compound & space group & case & theory & average volume per atom [Å3/atom] & experiment \\
\hline
ordered Mg0.25Zn0.75O & Amm2, no. 38 & - & PET-MAD-S 1.6+D3(BJ) (machine-learned potential) & 12 & - \\
In4Ga3As3Sb4 & Cm, no. 8 & under 3 GPa pressure & PBEsol & 28 & - \\
K2NiF4-type Ba2SnO4 & - & (001) biaxial strain, ε = -1.5% & rigid-ion Morse (force field) & 16 & unstrained Ba2SnO4 (I4/mmm): volume = 16.17 Å³/atom (diffraction) \\
B1 LiCl & - & ε_[111] = +1%, uniaxial & PET-MAD-S 1.6 (machine-learned potential) & 17 & unstrained LiCl (Fm-3m): volume = 17.00 Å³/atom (diffraction) \\
RuIr & P-6m2, no. 187 & (0001) biaxial strain, ε = -3% & r2SCAN+rVV10 & 13 & - \\
HgS & P3121 & at 2 GPa & LAK & 23 & HgS (P3221) at ambient pressure: volume = 23.55 Å³/atom (diffraction) \\
CuInO2 & P4mm & - & PBE & 13 & CuInO2 (R-3m): volume = 13.60 Å³/atom (diffraction) \\
2H-GaSb & - & (10-10) biaxial strain, ε = -1% & PBEsol & 28 & - \\
InGa3Al2As6 & P3m1, no. 156 & (11-20) biaxial strain, ε = -0.5% & GFN1-xTB (tight binding) & 23 & - \\
rock-salt MgO & - & ε_[110] = +1.5%, uniaxial & rigid-ion Morse (force field) & 10 & unstrained MgO (Fm-3m): volume = 9.35 Å³/atom (300 K, diffraction) \\
Pd2AuAg & C2/m, no. 12 & under 15 GPa pressure & vdW-DF-cx & 15 & - \\
CuFe7C2 & P4/mmm, no. 123 & (001) biaxial strain, ε = -1% & PET-OMat-S (machine-learned potential) & 11 & - \\
ordered Sn0.5Ge0.5 & C2/m, no. 12 & (010) biaxial strain, ε = +4.5% & PET-OMat-S (machine-learned potential) & 24 & - \\
HfSiC2 & P63mc & - & r2SCAN & 13 & - \\
ordered YSc0.5In1.5N3 & C2, no. 5 & - & r2SCAN & 13 & - \\
Pd5IrGeSi2 & Amm2, no. 38 & - & PET-OMat-S (machine-learned potential) & 15 & - \\